Simulation summary

Calculations on ZrGeSi2O8 [C2/m, no. 12] ((001) biaxial strain, ε∥ = +2.4%, ε⊥ = 0) with r2SCAN meta-GGA yield a mean distance to the closest neighbouring atom of 1.854 Å, a shortest bond length from Ge to its first coordination sphere of 1.909 Å and a largest Ge–ligand distance in the first coordination shell of 1.964 Å.
Calculations on CdCl2-type nickel dichloride (-1% (0001) biaxial strain) with rev-vdW-DF2 yield an out-of-plane strain normal to (0001) of 0.650 %.
With revPBE, we obtain for MgSiNSb [P3m1] (-1% uniaxial strain along [0001]) (remark: without LO-TO splitting) an ω_max(Γ) of 830 cm^-1.
With HSE06@PBE, we obtain for SnSi5C6 [P3m1, no. 156] ((0001) biaxial strain, ε∥ = -2.4%, ε⊥ = 0) a computed bandgap energy of 1.35 eV.
Experimentally, unstrained Fe3Al (Fm-3m) has a saturation moment per atom of 1.3 μB. Calculations on Fe3Al [Fm-3m] (on the lattice of Fe3Ga) with r2SCAN meta-GGA yield a magnetic moment of 1.87 Bohr magnetons per atom.
Calculations on ordered Si0.5Ge0.5 [P-6m2, no. 187] (+0.8% axial strain in the [11-20] direction) with DFT (PBE) yield an energy relative to the unstrained structure of 0.624 meV/atom and a uniaxial stress σ (positive in tension) of 1.131 GPa.
With MACE-MPA-0 (machine-learned potential), we obtain for IrCu3Al8 [C2] an E_f of -0.31 eV atom⁻¹.
With PBE+D3(BJ), we obtain for In3GaS4 [Pm] an electron effective mass of 0.16 m_0.
Calculations on V2O3F [C2/m, no. 12] with r2SCAN meta-GGA yield a largest local spin magnetic moment μ_spin of 1.840 μ_B.
With r2SCAN meta-GGA, we obtain for LuAl3O6 [R-3] a computed min. direct gap of 5.503 eV.
With DFT (PBEsol), we obtain for Cu2InGaO4 [P-3m1, no. 164] (-2.4% axial strain in the [1-100] direction) an electron effective mass of 0.47 m_0.
With r2SCAN meta-GGA, we obtain for Cu2FeF5 [C2/c] a computed band gap on the k-point mesh, which may exceed the true gap (0 if below 0.1 eV) of 0.00 eV.
Experimentally, Mo (Im-3m) at ambient pressure has a band gap of 0 eV (a metal, no gap). Calculations on Mo (molybdenum) (P = 6 GPa) with LDA+SOC yield a computed bandgap energy of 0.00 eV.
With DFT (PBE), we obtain for In3Ga3Al2As8 [P3m1, no. 156] a D_calc of 4.843 g/cm^3, a mean distance to the closest neighbouring atom of 2.531 Å, an a-axis length of 4.167 Å, a c-axis lattice parameter of 27.53 Å and an average nearest-neighbor distance at the 4-coordinate As site of 2.563 Å.
Calculations on In6GaSb7 [R3m, no. 160] with DFT (PBEsol) (remark: doubtful) yield a DOS within ~0.4 eV of EF of 0.048 states/eV per atom.
With DFT (PBE), we obtain for ordered Cd0.5Zn0.5O [R3m, no. 160] (strained +1.12% in shear between [11-20] and [0001]) (remark: doubtful: it includes the strain energy of another functional's geometry) an energy relative to the unstrained structure of 0.091 meV/atom.